DFT results

Within DFT (r2SCAN), the (010) facet of BiGaO<sub>3</sub> [Pcca, orthorhombic] is found to have a r2SCAN-calculated energy of nondissociative adsorption of H<sub>2</sub> of -0.07 eV.
The (100) facet of harmunite (calcium ferrite) was studied in r²SCAN+U+rVV10, where its specific surface energy equals 1.5 J/m2.
The (010) facet of MgZnO<sub>2</sub> [Pmc2<sub>1</sub>, orthorhombic] was studied in band alignment in G0W0 (on r²SCAN's bands), where its quasiparticle ionisation energy (IE) from G_0W_0 equals 8.31 eV and its E<sub>vac</sub> − E<sub>CBM</sub> (G0W0, most stable face) equals 3.56 eV.
La<sub>2</sub>O [P-3m1, trigonal] was studied in DFT (r2SCAN), where its magnetic moment per atom equals 0.0 μB/atom.
Within r²SCAN+rVV10, the (11-20) surface of wurtsalt ZnZrN2 [P3m1] is found to have a specific surface energy of 1.9 J/m2.
The (001) facet of Mn<sub>2</sub>FeGe<sub>3</sub> [Cmmm, orthorhombic] was studied in DFT (r2SCAN) (remark: on the Mn2FeGe side of (001), N next to Mn, H to Fe and Mn), where its energy of dissociatively adsorbed NH<sub>3</sub> with adjacent fragments, using the r²SCAN functional equals -1.18 eV.
zinc perrhenate [P-3m1, trigonal] was studied in G0W0 from r²SCAN, where its calculated fundamental band gap from G₀W₀ equals 6.85 eV.
Ti<sub>5</sub>Nb<sub>2</sub>Mo<sub>5</sub> [C2/m, monoclinic] was studied in DFT (r2SCAN), where its root-mean-square Fermi speed ⟨v_F²⟩^(1/2) equals 3.06 10⁵ m/s, its plasma energy along the a direction equals 4.11 eV, its b-axis plasma energy ħω_p equals 2.90 eV and its Drude plasma frequency for E ∥ c equals 4.10 eV.
Within DFT (r2SCAN), CeAsO [I4/mmm, tetragonal] is found to have a theoretical density of 6.48 g/cm³, an energy above the convex hull of competing phases of -13 meV/atom, a crystal binding energy relative to isolated atoms of 5.72 eV per atom and a DOS at the Fermi level of 0.95 per eV per atom.
Within hybrid DFT (HSE06), Mn2VO5 [C2/c] is found to have a magnetic moment per atom of 0.1 μB/atom.
YPS4 [I41/acd] was studied in r²SCAN+rVV10, where its bulk modulus equals 48 GPa.
A neutral N vacancy in CdSiN2 [Pna21] was studied in DFT (r2SCAN) (remark: unsure), where its vacancy-induced change in total magnetic moment equals 0.00 μ_B.
Within DFT (r2SCAN), YCuSi<sub>2</sub> [Cmcm, orthorhombic] is found to have a bulk modulus of 114 GPa.
The (102) facet of indium(I) tetrafluoroborate [Pnma, orthorhombic] was studied in DFT (r2SCAN), where its specific surface energy equals 0.1 J/m2.
Within DFT (r2SCAN), the (21-32) facet of Er<sub>2</sub>Zr<sub>3</sub>Sn<sub>4</sub> [P6<sub>3</sub>/mcm, hexagonal] is found to have a specific surface energy of 1.2 J/m2.
Measurements on AgGaTe2 (I-42d) find a band gap of 1.32 eV (chalcopyrite, 300 K). chalcopyrite silver gallium telluride was studied in hybrid DFT (HSE06), where its calculated energy gap equals 1.2 eV.
Cd<sub>4</sub>BeS<sub>5</sub> [I-4, tetragonal] was studied in DFT (r2SCAN), where its theoretical density equals 4.54 g/cm³, its energy above the convex hull of competing phases equals 25 meV/atom and its crystal binding energy relative to isolated atoms equals 3.14 eV per atom.
Within DFT (r2SCAN), the neutral point defect Va<sub>C</sub> in TaNbC<sub>2</sub> [R-3m, rhombohedral] (C-rich chemical potentials) is found to have an E<sub>f</sub> of 0.3 eV.
Hf<sub>3</sub>V<sub>2</sub>Ga<sub>6</sub> [Pmmn, orthorhombic] was studied in DFT (r2SCAN), where its average energy of a set of vacancies equals 1.48 eV.
In the lab, Li3VO4 (Pmn21) shows an optical gap of 3.87 eV (single crystal, UV-visible transmission edge). Within hybrid DFT (HSE06), beta-lithium orthovanadate is found to have a calculated energy gap of 5.8 eV.
Within DFT (r2SCAN), LaMg6Ga2 [P4/mmm] is found to have a formation enthalpy of -0.3 eV per atom.
Ba4Nb2O9 [P321] was studied in derived from HSE06, and from the study of self-trapping (r²SCAN, with the carrier's self-interaction removed), with any spin-orbit correction, where its calculated conduction band minimum relative to the small hole polaron level, with any spin-orbit correction to E<sub>g</sub> equals 2.94 eV.
Measurements on MoPt3Si4 (Pnma) find a volume of 14.63 Å³/atom (293 K, diffraction). MoPt<sub>3</sub>Si<sub>4</sub> [Pnma, orthorhombic] was studied in DFT (r2SCAN), where its mean atomic volume equals 15 Å3/atom.
The (211) facet of Hf<sub>3</sub>Ge<sub>2</sub> [P4/mbm, tetragonal] was studied in DFT-PBEsol, where its WF equals 4.0 eV.